NaMoO2(PO4) (P21/c): calculated and measured properties

Volume: calculated: DFT (r2SCAN) 12.78 Å³/atom | measured: 12.76 Å³/atom (diffraction)